AM05 gives TiIrRuSn (#119) an atomic volume of 15 Å^3/atom. LDA predicts that famatinite Cu3SbS4 (I-42m) has an enthalpy of formation of -0.3 eV per atom. As measured, Cu3SbS4 (I-42m) has a formation enthalpy of -0.321 eV/atom (powder, 298 K, EMF). r²SCAN gives NiSn2 (#58) a lowest zone-center optical phonon frequency (negative if imaginary) of 60.80 cm⁻¹. PET-OMat-S (machine-learned potential) predicts that KHS (#63) has an atomic volume of 24 Å^3/atom. r2SCAN+D4 predicts that CaCdSi2N4 (#82) (in the unit cell of CaZnSi2N4) has a static k value of 10. PBEsol predicts that MnAg8 (#139) (remark: not the ground state) has a C13 of 107.2 GPa, a C33 of 137.3 GPa, a C44 of 53.03 GPa, a highest spin magnetic moment among all atomic sites of 4.184 μ_B, a Poisson's ratio (Voigt–Reuss–Hill average) of 0.370 and a longitudinal wave velocity of the polycrystalline aggregate of 3.970 km s⁻¹. r²SCAN predicts that LaAgSn (#216) has a density of states N(E) averaged over approximately E_F ± 0.2 eV of 0.091 states/eV per atom, a shear modulus (VRH average) of 29.10 GPa, an E_VRH of 76.14 GPa, a C11 of 111.7 GPa, a C12 of 43.36 GPa and a C44 of 26.15 GPa. GAM gives HfSiO4 (#186) (in the unit cell of TiSiO4) a calculated smallest direct gap of 4.514 eV. PBEsol gives In5AlP4Sb2 (#156) (uniaxial strain ∥ [1-100]: +1.5%) a lowest zone-center optical phonon frequency (negative if imaginary) of 24.48 cm⁻¹. rigid-ion Morse (force field) predicts that BaZnO2 (#63) (biaxial ε_∥ = +2%, (010) plane) has a strain energy E_s of 4.578 meV/atom and an average in-plane stress (tensile positive) of 2.328 GPa. LDA gives SrPtSO6 (#149) (remark: doubtful: it includes the strain energy of another functional's geometry) an enthalpy of formation of -1.8 eV per atom. CHGNet 0.3.0+D3(BJ) (machine-learned potential) gives MoSSe (#8) (+2.25% biaxial (100) strain at constant perpendicular cell length) a lowest zone-center optical phonon frequency (negative if imaginary) of 94.52 cm⁻¹. HSE03 gives MnCo7 (#225) an atomic volume of 12 Å^3/atom. SevenNet-0 (machine-learned potential) gives BeCdGe2Sb4 (I-4) a shear modulus (VRH average) of 6.93 GPa, an E_VRH of 19.71 GPa, a C11 of 50.35 GPa, a C12 of 40.96 GPa, a C13 of 37.80 GPa and a C33 of 47.76 GPa. HSE06 predicts that Cu2FeSiS4 (#121) (remark: not the ground state) has a m_e* of 1.10 m₀. r²SCAN gives InAl3N3Sb (#6) (in the unit cell of InAl3N3As) a calculated bandgap energy of 0.0 eV.